Calculated properties

revTPSS gives Ti₄CN₃ (#65) (remark: doubtful: it includes the strain energy of another functional's geometry) a formation energy of -1.64 eV per atom.

PET-OMat-S (machine-learned potential) gives MoWN2 (P-6m2) (2 + 2 superlattice) a formation energy of -0.38 eV per atom.

DFT (r2SCAN) gives NiRuSi₄ (#123) (superlattice with a 1 + 1 repeat) (remark: doubtful: it includes the strain energy of another functional's geometry) a formation energy of -0.34 eV per atom.

DFT (r2SCAN) gives ordered Sn₀.₂₅Ge₀.₂₅Si₀.₅O₂ (#6) (superlattice with a 1 + 1 repeat) (remark: doubtful: it includes the strain energy of another functional's geometry) a formation energy of -2.29 eV per atom.

DFT-LDA gives Ir4NiCu3 (P2) (remark: doubtful: it includes the strain energy of another functional's geometry) a formation energy of 0.16 eV per atom.

PBE+D3(BJ) gives CaMgCd₂Cl₈ (#10) (superlattice with a 1 + 1 repeat) a formation energy of -1.73 eV per atom.

DFT (PBEsol) predicts that Cs₂WBr₃Cl₃ (#160) (superlattice with a 1 + 1 repeat) has a formation energy of -1.33 eV per atom.

SCAN gives V₂GaP (#194) (remark: doubtful: it includes the strain energy of another functional's geometry) a formation energy of -0.44 eV per atom.

r²SCAN+D3(BJ) predicts that ordered Hf₀.₅Zr₀.₅TaSe₄ (#10) has a formation energy of -1.21 eV per atom.

PET-OMat-S (machine-learned potential) predicts that ZrWSn2Se8 (C2/m) has a formation energy of -0.54 eV per atom.

DFT (r2SCAN) predicts that ThAg2 (P6/mmm) has a formation energy of -0.16 eV per atom.

DFT (PBE) predicts that marcasite-type ruthenium diantimonide has a formation energy of -0.23 eV per atom. When RuSb2 (Pnnm) is measured, the formation enthalpy is -50.39 kJ/mol (powder, high-temperature direct synthesis calorimetry).